DFT results

Sc₆CoNi [Cmmm, #65] was studied in BEEF-vdW (remark: doubtful), where its magnetic moment per atom equals 0.02 μB/atom.
Within EAM (force field), PtCuAl [Imma, #74] (remark: doubtful: it relaxed to a cell whose proportions differ from the given one's by over 8%) is found to have a mean atomic volume of 13.6 Å³ per atom.
Pt3Cu2 [R-3m] was studied in MEAM (force field), where its VRH shear modulus G equals 55.36 GPa, its Hill-averaged Young's modulus equals 152.7 GPa, its elastic modulus C11 equals 339.7 GPa, its elastic modulus C12 equals 193.0 GPa, its elastic modulus C13 equals 161.4 GPa and its elastic modulus C33 equals 234.6 GPa.
Lu₃NbO₇ [Pnma, #62] was studied in LDA (remark: doubtful: it includes the strain energy of another functional's geometry), where its E_form equals -3.61 eV/atom.
Co4PtNi [Pmm2] was studied in r2SCAN, where its mean atomic volume equals 11.6 Å³ per atom.
SnGe₄S₅ [Immm, #71] was studied in WC (remark: doubtful: it includes the strain energy of another functional's geometry), where its E_form equals -0.39 eV/atom.
Ru₂FeNiAl₄ [P4mm, #99] was studied in mTASK, where its electronic DOS in a window of about ±0.2 eV centered on the Fermi energy equals 0.416 states/eV per atom, its spin polarization near the Fermi level equals -24.04 % and its maximum local spin moment equals 2.537 μ_B.
Within PET-OMAD-S (machine-learned potential), Ti₄AlC₂Te [P-6m2, #187] is found to have an E_form of -0.75 eV/atom.
TiInF₆ [R-3, #148] was studied in WC, where its computed bandgap equals 0.00 eV.
Within r2SCAN, SiO₂ [P2₁2₁2₁, #19] (+1% (010) biaxial strain) is found to have an electron effective mass m* of 0.54 mₑ. Measurements on SiO2 (amorphous) find an electron mass of 0.5 m_e (film, tunnelling effective mass, thermally grown thin oxide, Fowler-Nordheim tunnelling).
K₃CeAs₂S₈ [P2₁/c, #14] was studied in MACE-MPA-0 (machine-learned potential), where its E_form equals -0.91 eV/atom.
Within SOGGA, Cu6Sn [R-3m] (+2.25% biaxial strain in the (10-10) plane) is found to have a mean atomic volume of 12.8 Å³ per atom.
M'-YTaO₄ [P2/c, #13] was studied in MACE-MPA-0+D3(BJ) (machine-learned potential), where its mean atomic volume equals 12.4 Å³ per atom. In the lab, it shows a volume of 12.22 Å³/atom (diffraction).
YCo [Cmcm, #63] was studied in PBEsol, where its bulk modulus B_0 equals 78 GPa.
Sr₂Ag₂MgO₂Se₂ [I4/mmm, #139] was studied in PBEsol, where its Debye temperature Θ_D from the average sound velocity equals 332.6 K.
Mn₃WO₆ [R-3, #148] was studied in r2SCAN (remark: not the ground state), where its strong-absorption edge at α = 10 × 10⁴ cm⁻¹ equals 1.513 eV, its real refractive index (589 nm) equals 2.296 and its real refractive index (193 nm) equals 2.107.
Within LDA, TiNi5Cu2 [I4/mmm] (remark: doubtful: the average over energy may be far from the value at the Fermi level itself, and can even change the other way) is found to have an electronic DOS in a window of about ±0.2 eV centered on the Fermi energy of 0.669 states/eV per atom.
Within HSE06, Sn₃Si [I-42d, #122] is found to have a computed bandgap of 0.00 eV.
Within PET-MAD-S 1.6 (machine-learned potential), SnHg₄SeTe₄ [I4/mmm, #139] is found to have a bulk modulus B_0 of 47 GPa.
Within r2SCAN-L, BaMn₂Si₂ [I4/mmm, #139] is found to have a magnetic moment per atom of 0.00 μB/atom.
Within r2SCAN, InBPSb [P3m1, #156] is found to have a theoretical density of 5.287 g/cc, a nearest-neighbor distance averaged over all atoms of 2.208 Å, a unit cell dimension a of 3.902 Å, a lattice parameter c of 6.628 Å and a mean distance d_avg of the 4 nearest atoms from the B site of 2.279 Å.
Within PBEsol, stannite Cu₂HgSiTe₄ [I-42m, #121] (uniaxial [100] strain of -2%) is found to have a mean atomic volume of 27.2 Å³ per atom.
Within PBEsol, In₂CuCrS₄ [Amm2, #38] is found to have a theoretical density of 4.487 g/cc, a nearest-neighbor distance averaged over all atoms of 2.372 Å, a unit cell dimension a of 3.965 Å, a b of 7.986 Å, a lattice parameter c of 11.07 Å and a mean distance d_avg of the 4 nearest atoms from the Cr site of 2.386 Å.
Co₆Pt₂FeNi [Amm2, #38] was studied in PET-OMat-S (machine-learned potential) (remark: without LO-TO splitting), where its highest optical phonon frequency at Γ equals 266 cm-1.